Calculated properties

PBEsol gives Cd2SSe (P-4m2) a volume of 26.5 Å³ per atom.

rigid-ion Morse (force field) gives O4SiSn (P2) ((001) in-plane biaxial strain of -1%) a volume of 15.7 Å³ per atom.

PBE+D3(BJ) predicts that 1T-Se2Ta (P-3m1) ((0001) in-plane biaxial strain of -1%) has a volume of 20.7 Å³ per atom. Experiment gives unstrained Se2Ta (P63/mmc) a volume of 21.67 Å³/atom (diffraction).

r2SCAN+rVV10 predicts that Fe (Fm-3m) (remark: doubtful) has a volume of 9.9 Å³ per atom. Measurements on Fe (Im-3m) find a volume of 11.78 Å³/atom (diffraction).

r2SCAN+D3(BJ) predicts that 1T-HfSe2 has a volume of 25.1 Å³ per atom.

PBEsol gives orthorhombic La2O7Ti2 (Cmc21) a volume of 12.4 Å³ per atom. As measured, La2O7Ti2 (P21) has a volume of 12.65 Å³/atom (diffraction).

PBE+U gives the magnesium niobium chromium oxide Mg2Nb2CrO8 (C2/c) a volume of 11.8 Å³ per atom.

Tersoff (force field) predicts that Ge3Si (R-3m) (+1.5% biaxial strain in the (0001) plane) has a volume of 22.5 Å³ per atom.

LDA predicts that SnPbGe2Se4 (Pm) (+0.75% biaxial strain in the (001) plane) has a volume of 24.3 Å³ per atom.

LDA predicts that fluorite-type H2Nb (Fm-3m) has a volume of 7.6 Å³ per atom. Experiment gives H2Nb (Fm-3m) a volume of 7.92 Å³/atom (diffraction).

PBE gives the magnesium hafnium oxide MgHfO3 (R3m) a volume of 14.1 Å³ per atom.

GFN1-xTB (tight binding) gives the indium gallium aluminum arsenide In2Ga2AlAs5 (Cm) (+1.5% axial strain in the [001] direction) a volume of 24.1 Å³ per atom.